Simulation summary

compound & symmetry & case & functional & result & measured \\
\hline
ordered PbS$_{0.5}$Se$_{0.5}$ & P4/nmm, No. 129 & - & r²SCAN & cell parameter a 4.298 angstrom; lattice parameter c 12.18 angstrom; ρ 7.758 g/cm^3; average nearest-neighbour interatomic distance 2.992 angstrom; shortest interatomic contact 2.960 angstrom & - \\
α-gallium trifluoride & - & S incorporated on the F sublattice, 4.17% S & GGA-PBEsol & cell parameter a 5.053 angstrom; lattice parameter c 13.38 angstrom; doped-site bond distance d$_{avg}$, averaged over the 2 nearest neighbours 2.273 angstrom; ΔV$_{atom}$/V$_{atom}$ 4.650 % & - \\
Br1 Cr1 Mg1 P1 & Pmm2, No. 25 & - & GGA-PBEsol & cell parameter a 3.786 angstrom; length of lattice vector b 4.397 angstrom; lattice parameter c 5.839 angstrom; ρ 3.198 g/cm^3; average nearest-neighbour interatomic distance 2.440 angstrom; mean bond length at the Br site for 4-fold coordination 2.673 angstrom & - \\
MoN (molybdenum mononitride) & P6$_3$/mmc, No. 194 & C incorporated on the N sublattice, 1 in 16 & GGA-PBEsol & cell parameter a 2.837 angstrom; lattice parameter c 11.30 angstrom; doped-site bond distance d$_{avg}$, averaged over the 6 nearest neighbours 2.151 angstrom; ΔV$_{atom}$/V$_{atom}$ 0.229 % & - \\
intermetallic CaScPt$_4$ & F$\bar{4}$3m, No. 216 & Ti incorporated on the Ca sublattice, 1 in 4 & GGA-PBEsol & cell parameter a 7.468 angstrom; doped-site bond distance d$_{avg}$, averaged over the 16 nearest neighbours 3.095 angstrom; ΔV$_{atom}$/V$_{atom}$ -1.740 % & - \\
Sb2SeTe2 & Pm & - & PBE+D3(BJ) & cell parameter a 7.257 angstrom; length of lattice vector b 4.190 angstrom; lattice parameter c 10.08 angstrom; ρ 6.445 g/cm^3; average nearest-neighbour interatomic distance 2.945 angstrom; ∠(a, c) of the conventional cell 103.9 ° & - \\
ordered Mg$_{0.5}$Zn$_{0.5}$Se & P3m1, No. 156 & - & r²SCAN & cell parameter a 4.103 angstrom; lattice parameter c 6.726 angstrom & - \\
CrTaO4 & I41md & - & r²SCAN & cell parameter a 6.582 angstrom; lattice parameter c 6.020 angstrom; ρ 7.564 g/cm^3; average nearest-neighbour interatomic distance 1.950 angstrom; mean bond length at the Cr site for 6-fold coordination 1.993 angstrom & - \\
V2CB & P4/mmm & - & GGA-PBE & cell parameter a 2.990 angstrom; lattice parameter c 4.211 angstrom; ρ 5.500 g/cm^3; average nearest-neighbour interatomic distance 2.106 angstrom; shortest interatomic contact 2.106 angstrom & - \\
HfZrTi2O8 & Pm & N substituting for O (site 3 of 8), 1 in 16 & GGA-PBE & cell parameter a 6.294 angstrom; length of lattice vector b 3.904 angstrom; lattice parameter c 9.361 angstrom; doped-site bond distance d$_{avg}$, averaged over the 2 nearest neighbours 1.974 angstrom; ΔV$_{atom}$/V$_{atom}$ 0.895 % & - \\
Ni2MgSn & Fm-3m & - & GGA-PBEsol & cell parameter a 6.092 angstrom; ρ 7.649 g/cm^3; average nearest-neighbour interatomic distance 2.638 angstrom; shortest interatomic contact 2.638 angstrom & a = 6.05 Å \\
As1 B6 P5 & Cm, No. 8 & Si incorporated on the P sublattice (site 5 of 5), 6.67% Si & r²SCAN & cell parameter a 10.74 angstrom; length of lattice vector b 3.239 angstrom; lattice parameter c 9.162 angstrom; doped-site bond distance d$_{avg}$, averaged over the 4 nearest neighbours 2.014 angstrom; ΔV$_{atom}$/V$_{atom}$ 0.400 % & - \\
calcium aluminum silicide CaAl$_2$Si$_2$ & P$\bar{3}$m1, No. 164 & under +1% of biaxial strain in the (0001) plane & GGA-PBE & cell parameter a 4.199 angstrom; lattice parameter c 7.032 angstrom & unstrained CaAl2Si2 (trigonal CaAl2Si2-type, P-3m1): a = 4.137, c = 7.131 Å (298 K, single crystal X-ray diffraction) \\
B2 LuAu & - & - & GGA-PBE & cell parameter a 3.536 angstrom & a = 3.495 Å (diffraction) \\
C2 Mo3 N2 Ti1 & P$\bar{3}$m1, No. 164 & P incorporated on the C sublattice, 12.5% P & LDA & cell parameter a 2.875 angstrom; lattice parameter c 11.18 angstrom; doped-site bond distance d$_{avg}$, averaged over the 6 nearest neighbours 2.285 angstrom; ΔV$_{atom}$/V$_{atom}$ 2.597 % & - \\
ordered In$_{0.5}$Ga$_{0.5}$As & Amm2, No. 38 & - & r²SCAN & cell parameter a 4.157 angstrom; length of lattice vector b 16.65 angstrom; lattice parameter c 11.79 angstrom; ρ 5.444 g/cm^3; average nearest-neighbour interatomic distance 2.509 angstrom; mean bond length at the As site for 4-fold coordination 2.552 angstrom & - \\
Ge2TiSiN4O2 & P1 & C substituting for N (site 2 of 4), 25% C & GGA-PBEsol & cell parameter a 5.288 angstrom; length of lattice vector b 5.535 angstrom; lattice parameter c 5.526 angstrom; doped-site bond distance d$_{avg}$, averaged over the 3 nearest neighbours 1.913 angstrom; ΔV$_{atom}$/V$_{atom}$ 3.190 % & - \\
WMoS4 & P-6m2 & - & r²SCAN+D3(BJ) & cell parameter a 3.169 angstrom; lattice parameter c 12.36 angstrom & - \\
ordered W$_{0.5}$Mo$_{0.5}$N & P3m1, No. 156 & - & GGA-PBEsol & cell parameter a 2.904 angstrom; lattice parameter c 6.315 angstrom; ρ 11.08 g/cm^3; average nearest-neighbour interatomic distance 1.978 angstrom; shortest interatomic contact 1.967 angstrom & - \\
cadmium indium aluminum oxide CdInAlO$_4$ & R3m, No. 160 & N incorporated on the O sublattice (site 4 of 4), 1 in 16 & GGA-PBEsol & cell parameter a 3.317 angstrom; lattice parameter c 27.14 angstrom; mean distance between the dopant and the closest atom 1.904 angstrom; ΔV$_{atom}$/V$_{atom}$ 0.289 % & - \\
Ge2 N4 Si1 & P2$_1$/m, No. 11 & O incorporated on the N sublattice (site 1 of 4), 1 in 16 & GGA-PBE & cell parameter a 8.025 angstrom; length of lattice vector b 3.052 angstrom; lattice parameter c 8.023 angstrom; doped-site bond distance d$_{avg}$, averaged over the 3 nearest neighbours 1.908 angstrom; ΔV$_{atom}$/V$_{atom}$ 2.073 % & - \\
C1 Ca2 P2 Sc2 & P$\bar{6}$m2, No. 187 & Ge incorporated on the P sublattice, 25% Ge & r²SCAN & cell parameter a 3.922 angstrom; lattice parameter c 11.86 angstrom; doped-site bond distance d$_{avg}$, averaged over the 7 nearest neighbours 3.002 angstrom; ΔV$_{atom}$/V$_{atom}$ 1.607 % & - \\
TiSiO$_4$ (titanium orthosilicate) & Cmmm, No. 65 & - & GGA-PBE & cell parameter a 6.296 angstrom; length of lattice vector b 6.360 angstrom; lattice parameter c 2.805 angstrom & - \\
Al1 Ga1 N1 P1 & Pmm2, No. 25 & - & GGA-PBEsol & cell parameter a 3.487 angstrom; length of lattice vector b 3.530 angstrom; lattice parameter c 4.895 angstrom & - \\